crystal, space group, system, method, remark, result, measured
B₃O₄F, Ama2, -, DD-r2SCANH, -, E_g^dir − E_g (DD-r2SCANH) 0.11 eV, -
CoBeP, Pnma, -, r²SCAN, -, average volume per atom 11 Å³ per atom, -
CrNiB, Pnma, -, r²SCAN, -, formation energy from the elements -0.3 eV/atom, -
ilmenite-type zinc metasilicate, R3̄, -, r²SCAN, -, average volume per atom 9 Å³ per atom, ZnSiO3 (C2/c): volume = 11.05 Å³/atom (diffraction)
NaCrCl3, Pnma, -, r2SCAN+rVV10, -, formation energy from the elements -1.7 eV/atom, -
Mg₂CoH₇, Fm3̄m, -, r²SCAN, -, net spin moment 0.0 Bohr magnetons per atom, -
ErPdAl₂, Cmcm, -, GGA-PBE, 4f moments left out, net spin moment 0.0 Bohr magnetons per atom, -
MnPdF₄, I4̄m2, -, r2SCAN+U, -, site magnetic moment (max.) 4.29 μB; volume magnetization μ_0M 0.00 T; E(lowest non-FM order) − E(FM) -73 meV per magnetic atom, -
YScAl₂O₆, C2/c, -, GGA-PBE, -, ρ_calc 3.93 g/cm^3; ΔE vs. competing phases 17 meV/atom; cohesive energy of the solid 6.68 eV/atom, -
Li₂UMo₂O₁₀, P1̄, -, r²SCAN, -, average volume per atom 15 Å³ per atom, volume = 15.17 Å³/atom (diffraction)
SrPbMnO₄, C2/m, -, r2SCAN+rVV10, -, site magnetic moment (max.) 2.40 μB; volume magnetization μ_0M 0.00 T; E(lowest non-FM order) − E(FM) -55 meV per magnetic atom, -
Ba₄CoO₅, R3̄m, -, r2SCAN+U, -, ρ_calc 5.33 g/cm^3, -
RbMn₂CuSb₂, P4/nmm, -, r²SCAN, -, ρ_calc 5.41 g/cm^3; ΔE vs. competing phases 91 meV/atom; cohesive energy of the solid 2.95 eV/atom, -
MoSi2-type Au2Al, I4/mmm, -, r²SCAN, -, ρ_calc 14.23 g/cm^3; ΔE vs. competing phases 14 meV/atom; cohesive energy of the solid 3.79 eV/atom; N(E_F) 0.22 per eV per atom, -
Li₃SiF₇, R3, -, GGA-PBE, -, ρ_calc 2.46 g/cm^3; ΔE vs. competing phases 38 meV/atom; cohesive energy of the solid 4.64 eV/atom, -
BaSbO₃, Fm3̄m, "gap: HSE06, wavelength: 589, thickness: 500", "r2SCAN with independent particles and HSE06's gap, at long wavelengths", -, long-wavelength refractive index (IPA) 2.36; long-wavelength birefringence in the independent-particle approximation 0.000, -
potassium tetrafluoromanganate(III), P1̄, -, r2SCAN+rVV10, -, average volume per atom 13 Å³ per atom, "KMnF4 (P21/c): volume = 14.15 Å³/atom (293 K, diffraction)"
Rh₂Pt₅B, P6̄m2, -, r²SCAN, -, average volume per atom 14 Å³ per atom, -
NaTi₂VO₆, P2₁/m, -, r2SCAN+rVV10, -, average volume per atom 12 Å³ per atom, -
GdYF₆, Pmc2₁, -, r²SCAN, the magnetic order is undecided, site magnetic moment (max.) 6.89 μB; volume magnetization μ_0M 0.83 T; E(lowest non-FM order) − E(FM) 0.0 meV per magnetic atom, -
Sc₂NiPtP₂, Pmn2₁, -, r²SCAN, -, average volume per atom 15 Å³ per atom, -
Be2MnO3, Aea2, -, r2SCAN+U, -, net spin moment 0.0 Bohr magnetons per atom, -
TiCCl5F3, P-1, -, r2SCAN+rVV10, -, ρ_calc 2.40 g/cm^3; ΔE vs. competing phases 42 meV/atom; cohesive energy of the solid 3.90 eV/atom, -
CsAgPtTe₂, P2/m, -, r²SCAN, -, average volume per atom 34 Å³ per atom, -
cobalt manganite, Cm, -, r2SCAN+rVV10, -, average volume per atom 10 Å³ per atom, -
LiAlP₂S₆, P312, -, r2SCAN+rVV10, -, formation energy from the elements -0.8 eV/atom, -
LuMn2Ge2, I4/mmm, -, GGA-PBE, -, site magnetic moment (max.) 2.11 μB; volume magnetization μ_0M 0.00 T; magnitude of the spin polarisation P at the Fermi energy 0.0 %; E(lowest non-FM order) − E(FM) -17 meV per magnetic atom, "ordered moment = 2.32 μB (polycrystal, for Mn, 2 K, neutron powder diffraction)"
Li₄MgWO₆, C2, -, r2SCANh, -, average volume per atom 9 Å³ per atom, -
YAsS, Pnma, -, r²SCAN, -, ρ_calc 5.20 g/cm^3; ΔE vs. competing phases -54 meV/atom; cohesive energy of the solid 5.11 eV/atom; N(E_F) 0.01 per eV per atom, -
Y₃Bi₄O₈Cl₅, P4mm, -, DD-r2SCANH with spin-orbit coupling, -, computed energy gap 2.1 eV, -
Mg₃MnS₄, Cmmm, -, r²SCAN, -, ρ_calc 3.02 g/cm^3; ΔE vs. competing phases 19 meV/atom; cohesive energy of the solid 4.04 eV/atom, -
K₂PdI₂Br₄, Imm2, -, HSE06 with spin-orbit coupling, -, HSE06 band-gap energy (SOC included) 0.47 eV; HSE06 spin splitting at the valence band maximum 9 meV; HSE06 Rashba coefficient α_R at the VBM 0.12 eV Å; proportion of spin along one axis at the top of the valence band (HSE06 functional) 73 %; overall uniaxial spin fraction at the valence band maximum in HSE06 70 %; spin splitting at the bottom of the conduction band with the HSE06 hybrid functional 3 meV, -